{"formula": "LaAuIn₃", "sg": "I4mm, #107", "xc": "HSE", "compression modulus [GPa]": 71}
{"formula": "BaSrMg₆Ag₄", "sg": "Pmma, #51", "case": "m/n superlattice, m = 2, n = 2", "xc": "PET-OMat-S (machine-learned potential)", "compression modulus [GPa]": 36}
{"formula": "ZnSnTe2", "sg": "R-3m", "case": "1 + 1 superlattice", "xc": "PET-OMat-S (machine-learned potential)", "compression modulus [GPa]": 44}
{"formula": "CaCo₂SiGe", "sg": "I4mm, #107", "xc": "SevenNet-l3i5 (machine-learned potential)", "compression modulus [GPa]": 100}
{"formula": "zinc-blende CdSe", "sg": "F-43m", "observed": "CdSe (wurtzite, P63mc): bulk modulus = 53 GPa", "xc": "GGA-PBEsol", "compression modulus [GPa]": 52}
{"formula": "Nb₂AgRuIr₂Cu₂", "sg": "Pmmm, #47", "case": "m/n superlattice, m = 1, n = 1", "xc": "PET-MAD-S 1.6 (machine-learned potential)", "compression modulus [GPa]": 207}
{"formula": "MoWSiGe3", "sg": "Amm2", "case": "1 + 1 superlattice", "xc": "PET-MAD-S 1.6 (machine-learned potential)", "compression modulus [GPa]": 172}
{"formula": "Sr₂SiGeO₆", "sg": "Pmma, #51", "case": "m/n superlattice, m = 2, n = 2", "xc": "GGA-PBEsol", "compression modulus [GPa]": 199}